CdMgSn<sub>2</sub>O<sub>6</sub> in R3, No. 146 | PBE | incompressibility: 131 GPa
cubic tantalum carbide | r2SCAN | incompressibility: 340 GPa [observed: bulk modulus 330 GPa]
Sn<sub>4</sub>C<sub>3</sub>Ge in P-4m2, No. 115 | PET-OMat-S (machine-learned potential) | incompressibility: 85 GPa
RuCo<sub>2</sub>NiSi<sub>8</sub> in P4/mmm, No. 123 | SevenNet-l3i5 (machine-learned potential) | incompressibility: 172 GPa
LuYZrTa in Pmm2, No. 25 | SevenNet-l3i5 (machine-learned potential) | incompressibility: 82 GPa
TiNb<sub>4</sub>CN<sub>4</sub> in C2/m, No. 12 | PET-OMat-S (machine-learned potential) | incompressibility: 265 GPa
zinc-blende ZnSe in F-43m, No. 216 | PET-OMat-S (machine-learned potential) | incompressibility: 56 GPa [observed: bulk modulus 62.4 GPa]
Ag3IBr2 in P-3m1 | MACE-MPA-0 (machine-learned potential) | incompressibility: 39 GPa